{"formula": "PtTe2", "sg": "P-3m1", "case": "no spin", "xc": "DFT-r2SCAN", "volume [Å³/atom]": 26.2, "expt.": "PtTe2 (P-3m1): volume = 24.43 Å³/atom (diffraction)"}